Simulation summary

Formula & Space group & Case & Method & Remark & Result & expt. \\
\hline
Hf₂Zn₂Sn intermetallic & Cmmm & - & r2SCAN meta-GGA & - & electrical resistivity at 300 K 33.0 uOhm cm & - \\
Ag₆SbAsO₈ & P23 & - & MACE-MPA-0 (machine-learned potential) & doubtful: the cell and its end members may not have kept one structure & formation energy referenced to the P4̄3n phases of Ag₃AsO₄ and Ag₃SbO₄ 5.214 meV/atom & - \\
BaPbF₂Br₂ & P4mm & - & r2SCAN meta-GGA & - & mass density 6.304 g cm⁻³; average nearest-neighbor distance 2.840 Å; cell parameter a 4.367 Å; unit-cell edge length c 7.492 Å; average nearest-neighbor distance at the 4-coordinate Pb site 2.594 Å & - \\
Sc₃In₃GaN₇ (scandium indium gallium nitride) & R3m & - & PET-OMat-S (machine-learned potential) & - & cell volume per atom 11.9 Å3/atom & - \\
CdZrSeO₆ & P312 & - & DFT-LDA & - & bulk modulus K 131 GPa & - \\
ScInW2N6 & Pm & -3% biaxial strain in the (100) plane, other dimensions held & HSE06 hybrid DFT & - & lowest Γ-point phonon frequency excluding acoustic modes (imaginary reported as negative) 55.14 cm^-1 & - \\
Zn₂SbN₃ (zinc antimony nitride) & Cmc2₁ & on the lattice of Zn2PN3 & M08-HX & - & computed band gap 5.56 eV & Zn2SbN3 (alloy, P63mc): band gap 1.55 eV (film, 4.25 K, near-band-edge photoluminescence) \\
RhCu₂In intermetallic & Cmmm & - & r2SCAN meta-GGA & - & computed band gap 0.00 eV & - \\